Simulation summary

| Crystal | Space group | Case | Theory | Remark | Result | experiment |
|---|---|---|---|---|---|---|
| TlSbO₃ | R3̄, no. 148 | neutral O monovacancy, 30-atom cell | HSE06 hybrid DFT | - | computed largest eigenvalue gap in the neighborhood of the Fermi level 2.304 eV; computed E_LUMO − E_HOMO 2.304 eV | - |
| MgZnS₂ | P4̄m2, no. 115 | Ga dopant on a Zn site, 1 in 8 | LMBJ | - | computed largest eigenvalue gap in the neighborhood of the Fermi level 3.008 eV; computed E_LUMO − E_HOMO 0.414 eV | - |
| MgCd₃Zn₂O₆ | R3, no. 146 | neutral Cd monovacancy, 24-atom cell | HSE06 hybrid DFT | - | computed largest eigenvalue gap in the neighborhood of the Fermi level 0.801 eV; computed E_LUMO − E_HOMO 0.181 eV; total spin moment per cell 2 μ_B; highest spin magnetic moment among all atomic sites 0.679 μ_B | - |
| Na₂SVO₄F₃ | P1̄, no. 2 | neutral O monovacancy (site 1 of 4), 44-atom cell | HSE06 hybrid DFT | doubtful | computed largest eigenvalue gap in the neighborhood of the Fermi level 3.176 eV | - |
| β-Cu₃V₂O₈ | - | Ta dopant on a vanadium site, 1 in 4 | r2SCAN meta-GGA | not the ground state | computed largest eigenvalue gap in the neighborhood of the Fermi level 0.799 eV; computed E_LUMO − E_HOMO 0.799 eV | undoped Cu3V2O8 (phase not stated): band gap = 2.0 eV (indirect) |
| Cd₂Hg₄Se₃Te₃ | Cm, no. 8 | - | HSE06 hybrid DFT | - | computed largest eigenvalue gap in the neighborhood of the Fermi level 0.259 eV; computed E_LUMO − E_HOMO 0.259 eV | - |
| Mg₄Pb₈Se₁₁I | P3̄m1, no. 164 | - | HSE06 hybrid DFT | - | computed largest eigenvalue gap in the neighborhood of the Fermi level 0.636 eV; computed E_LUMO − E_HOMO 0.000 eV | - |
| monoclinic GdNbO₄ | - | P dopant on an O site (3-fold site), 1 in 16 | r²SCAN50 | doubtful | computed largest eigenvalue gap in the neighborhood of the Fermi level 4.194 eV | GdNbO4 (C2/c): optical gap = 4.93 eV (from a fit that allows for excitons, at an unstated temperature, by diffuse reflectance, on a powder) |
| YSO | Cmce | - | RS-DDH | - | computed largest eigenvalue gap in the neighborhood of the Fermi level 2.439 eV; computed E_LUMO − E_HOMO 2.439 eV | - |
| ZrNb₃O₆ | R3̄, no. 148 | Ti dopant on a Nb site, 1 in 12 | HISS | - | computed largest eigenvalue gap in the neighborhood of the Fermi level 1.489 eV; computed E_LUMO − E_HOMO 1.489 eV; total spin moment per cell 1 μ_B; highest spin magnetic moment among all atomic sites 0.412 μ_B | - |
| BaAl₂Se₂Te₂ | Cccm, no. 66 | neutral Al monovacancy, 28-atom cell | PBE0 | doubtful | computed largest eigenvalue gap in the neighborhood of the Fermi level 1.558 eV | - |
| Rb2KAt3 | P-3m1 | - | GGA-PBEsol | - | computed largest eigenvalue gap in the neighborhood of the Fermi level 2.922 eV; computed E_LUMO − E_HOMO 2.922 eV | - |